Simulation summary

At the rev-vdW-DF2 level, HfNiPt$_{2}$ in I4/mmm shows a density of states N(E) averaged over approximately E$_{F}$ ± 0.2 eV of 0.546 states/eV per atom and an average Fermi velocity of 3.553 10⁵ m/s. At the HSE12s level, MoPt$_{3}$ in Pm-3m shows a second-order elastic constant C$_{44}$ of 147.2 GPa, a maximum site-projected spin moment of 2.023 Bohr magnetons, a Poisson's ratio (Voigt–Reuss–Hill average) of 0.325, an isotropic aggregate V$_{P}$ of 4.714 km s⁻¹, a transverse wave speed c$_{T}$ in a polycrystalline solid of 2.401 km s⁻¹ and an elastic-constant Debye temperature T$_{D}$ of 322.9 K. According to PBEsol, F$_{8}$LuSrY in C2/m has a formation enthalpy of -4.06 eV per atom. According to r2SCAN, Al$_{6}$CoCu$_{2}$Ir in P3m1 has a mean atomic volume of 14.6 Å3/atom. When Ag3AsO4 (phase not stated) is measured, the density is 6.657 g/cm³ (298 K, cubic). According to r2SCAN, Ag3AsO4 in R3c has a lattice parameter a of 8.698 Å, a c of 10.62 Å, a mass density of 6.620 g cm⁻³, an average distance from each atom to its closest neighbor of 1.919 Å, a minimum distance from As to its nearest neighbors of 1.697 Å and a first-shell As bond distance (max.) of 1.716 Å. According to PBEsol, PdTbC2 in #38 has an average Fermi velocity of 0.690 10⁵ m/s, a DOS spin polarization near E$_{F}$ of -88.78 % and a maximum site-projected spin moment of 5.740 Bohr magnetons. According to rSCAN, AlBa2GeP in P2_1/m (at the lattice parameters of Ba2AlSnP) has a calculated lowest direct band-gap energy E$_{dir}$ of 0.597 eV. At the v2-sregTM level, Fe$_{2}$Se$_{4}$Sr in I4/m (ε$_{biax}$ = +2.4% in the (001) plane, all other strains zero) shows a magnetization M of 0.75 μB per atom. According to HSE06, L21 AlPd$_{2}$Ti has a density of states N(E) averaged over approximately E$_{F}$ ± 0.2 eV of 0.659 states/eV per atom and an average Fermi velocity of 3.963 10⁵ m/s. According to PET-OMat-S (machine-learned potential), AlAs$_{5}$BGa$_{3}$ in R3m (remark: without LO-TO splitting) has a top zone-centre optical mode of 601 cm-1. According to rVV10, CS$_{14}$ in R-3m (biaxially strained by -1.5% in the (0001) plane) has a calculated band-gap energy of 2.08 eV. At the LDA level, copper gallium ditelluride in Pm (biaxially strained by -0.8% in the (001) plane) shows a density of states N(E) averaged over approximately E$_{F}$ ± 0.2 eV of 0.059 states/eV per atom. According to HSE06, Au$_{4}$W in R-3m has a density of states N(E) averaged over approximately E$_{F}$ ± 0.2 eV of 0.419 states/eV per atom. According to PET-OMat-S (machine-learned potential), AlLa$_{2}$Se$_{6}$Ti in Fm-3m has a mean atomic volume of 24.4 Å3/atom. At the LDA level, Hf$_{7}$Te in Fm-3m shows a density of states N(E) averaged over approximately E$_{F}$ ± 0.2 eV of 1.175 states/eV per atom. At the r2SCAN level, HfN$_{2}$Zr$_{2}$ in Immm shows a density of states N(E) averaged over approximately E$_{F}$ ± 0.2 eV of 0.454 states/eV per atom, a Voigt–Reuss–Hill shear modulus of 102.8 GPa, an E$_{Hill}$ of 263.4 GPa, a Poisson's ratio (Voigt–Reuss–Hill average) of 0.280, an isotropic aggregate V$_{P}$ of 6.131 km s⁻¹ and a transverse wave speed c$_{T}$ in a polycrystalline solid of 3.387 km s⁻¹. At the BEEF-vdW level, CuMnSn in Pnma shows a calculated band-gap energy of 0.00 eV. At the r2SCAN level, Ga2GeN in P63/mmc shows a mean atomic volume of 13.9 Å3/atom. At the evGW0@r²SCAN level, Mg2Ti2Ir2InAl in P-4m2 (-1% biaxial strain in the (001) plane) shows a strong-absorption edge at α = 10 × 10⁴ cm⁻¹ of 1.701 eV, a reflectance (589 nm) of 55.61 %, a real refractive index (589 nm) of 6.118, an imaginary refractive index (589 nm) of 2.114, a real refractive index (193 nm) of 1.482 and an imaginary refractive index (193 nm) of 2.533. At the PBEsol+SOC level, L12 Pd$_{3}$V shows a magnetization M of 0.31 μB per atom. At the LDA level, NbS$_{3}$Se$_{5}$W$_{3}$ in P3m1 shows a density of states N(E) averaged over approximately E$_{F}$ ± 0.4 eV of 0.255 states/eV per atom. At the r2SCAN level, Al$_{3}$CuNiPt in Pmm2 (external pressure of 7.5 GPa) shows a density of states N(E) averaged over approximately E$_{F}$ ± 0.2 eV of 0.392 states/eV per atom. Experimentally, AsS (C2/c) at ambient pressure has a volume of 25.36 Å³/atom (diffraction). According to LDA, AsS in C2/c (at 4.5 GPa) has a mean atomic volume of 19.3 Å3/atom. According to HSE06, Ge$_{2}$SSeSn$_{2}$Te$_{2}$ in Pm (external pressure of 1 GPa) has a lattice parameter a of 7.176 Å, a unit-cell parameter b of 4.144 Å, a c of 7.506 Å, a mass density of 5.880 g cm⁻³, an average distance from each atom to its closest neighbor of 2.770 Å and a minimum distance from Se to its nearest neighbors of 2.829 Å. At the rVV10 level, C13H10N4S5 in C2 shows a mean atomic volume of 12.3 Å3/atom. At the r²SCAN+rVV10 level, Hf$_{2}$MoSe$_{3}$Te$_{3}$ in P3m1 shows a formation enthalpy of -0.88 eV per atom. According to PBEsol, Cd$_{3}$MgSe$_{3}$Te in Pmm2 (biaxially strained by +1% in the (001) plane) has a density of states N(E) averaged over approximately E$_{F}$ ± 0.2 eV of 0.226 states/eV per atom, a ΔE vs. the undeformed cell of 1.422 meV/atom and a mean in-plane stress (negative in compression) of 1.089 GPa. According to LDA, ordered W$_{0.5}$Mo$_{0.5}$Pd$_{2}$ in P4/mmm has a density of states N(E) averaged over approximately E$_{F}$ ± 0.2 eV of 0.731 states/eV per atom. According to vdW-DF2, At$_{3}$Bi in R-3 has an electron effective mass m* of 0.40 m_0. At the PET-OMAD-S (machine-learned potential) level, LaPdSn$_{4}$ in Cmcm (remark: without LO-TO splitting) shows a top zone-centre optical mode of 179 cm-1. According to PBEsol, AlNi$_{3}$U$_{2}$ in P6$_{3}$/mmc has a bulk modulus B$_{0}$ of 154 GPa. At the PBEsol level, Ru2Co11NiZn2 in I4/mmm (-2% biaxial strain in the (001) plane) shows a magnetization M of 0.71 μB per atom.